NaBaHfSbO₆ (P4₂/mmc), (114) face by r2SCAN → γ_surf 1.90 J m⁻²
LaZnSbO (P4/nmm) by HSE06 → cell volume per atom 21.5 Å³/atom
manganese niobium oxide MnNb₂O₃ (P4/mmm), (210) face by PBEsol → γ_surf 1.83 J m⁻²
Pb₂TeF₂ (I4/mmm) by HSE06 → theoretical VBM–CBM gap 0.82 eV
KY₂PS₂ (P3̄m1) by HSE06 → theoretical smallest direct gap 2.48 eV, theoretical Eg^SOC 1.50 eV
zirconium nitride Zr₃₂N₄₃ (P1̄) by r2SCAN → G 112 GPa, E-modulus 280 GPa
Tb14As4Se15 (P1) by r2SCAN+rVV10 → E_f -2.09 eV per atom
Ni-Pt compound NiPt₃ (R3̄m) by r2SCAN → compression modulus 238 GPa
Cd₂ZnPSCl (Cc) by r2SCAN → cell volume per atom 25.0 Å³/atom
Tl-Bi compound TlBi₂ (P6/mmm), (0001) face by r2SCAN+rVV10 → γ_surf 0.48 J m⁻²
Th-Mg-Ni compound ThMg₂Ni₉ (R3̄m) by r2SCAN → G 68 GPa, E-modulus 177 GPa
bismuth iridium oxide Bi₅Ir₂O₁₂ (C2/m) by r2SCAN → G 48 GPa, E-modulus 127 GPa
zinc tantalate (ZnTa₂O₆) (P4₂/mnm) by a fit to the RPA's screening (on r2SCAN's bands) → screening parameter μ 1.41 Å⁻¹
K7NaSn8O12 (R32), (01-12) surface by r2SCAN → γ_surf 0.50 J m⁻²
Sr₂Ca(SO₄)F₄ (Pmma), (110) face by r2SCAN → γ_surf 0.47 J m⁻²
barium titanium sulfide Ba₂TiS₄ (Pnma) by r2SCAN → cell volume per atom 27.9 Å³/atom [lab value: volume = 27.27 Å³/atom (diffraction)]
CaTa2O6 (Pnma) by r2SCAN → equilibrium crystal shape (ECS) elongation 1.01, equilibrium crystal shape (ECS) flatness 1.14, proportion of the equilibrium particle surface occupied by the dominant facet type 47 %, average surface energy of the equilibrium crystal shape 1.10 J m⁻², E_form (5 nm NP) -3.178 eV per atom, sphericity Ψ of the equilibrium particle shape 0.91
CsNaSnSi₅As₄P₂ (P2₁/m) by r2SCAN → E_f -0.28 eV per atom
potassium cobalt aluminum arsenide KCo₄Al₂As₂ (P4/mmm) by r2SCAN → cell volume per atom 16.0 Å³/atom
lithium cadmium aluminum telluride LiCdAlTe₃ (C222₁) by r2SCAN+rVV10 → cell volume per atom 31.2 Å³/atom
Nb5V7O30 (P2) by r2SCAN+rVV10 → compression modulus 50 GPa
Ba-Pt-Au compound Ba₂PtAu₂ (Cmce) by r2SCAN → density ρ 10.49 g/cm³, ΔE vs. competing phases 126 meV/atom, E_coh 4.04 eV per atom, density of states at the Fermi level 0.50 per eV per atom
magnesium cadmium beryllium sulfide MgCd₂BeS₄ (I4̄), (103) face by r2SCAN → γ_surf 0.68 J m⁻²
calcium zinc oxide Ca₄ZnO₅ (R3̄m), ion: Ni2+, site: Ca by NEVPT2 → position of the ³T_2(³F) band of Ni²⁺ 0.88 eV, Ni²⁺ ³A_2 → ³T_1(F) transition energy 1.51 eV, Ni²⁺ ³T_1(P) band position 3.13 eV
Zr-Nb-Bi compound ZrNb₂Bi (P4/nmm) by r2SCAN → compression modulus 60 GPa
Ra₂Ba₂AcIn₂SnO₁₀ (P4/mmm), spin-restricted by r2SCAN → theoretical VBM–CBM gap 0.00 eV
tantalum copper phosphide TaCu₇P₄ (P4̄3m) by r2SCAN → E_f -0.22 eV per atom
palladium mercury boride Pd₆Hg₂B (Fm3̄m), (111) face, slab: large by RPBE → DFT (RPBE) adsorption energy for C* 3.51 eV, RPBE adsorption energy of CH₃ 1.06 eV, C adsorption energy minus CH₃ adsorption energy (RPBE) 2.45 eV
Tl₆W₂TeO₁₈ (P4₂/mnm) by HSE06 → theoretical VBM–CBM gap 1.75 eV
BeThN2 (Cmcm) by r2SCAN → density ρ 9.47 g/cm³, E_coh 6.39 eV per atom [lab value: BeThN2 (hexagonal): density = 9.464 g/cm³ (X-ray density)]
Te₂SO₇ (Pmn2₁) by HSE06 → theoretical VBM–CBM gap 4.63 eV
sodium aluminum telluride Na₃Al₁₃Te₂₀ (R3), (022̄1) face by r2SCAN+rVV10 → γ_surf 0.38 J m⁻²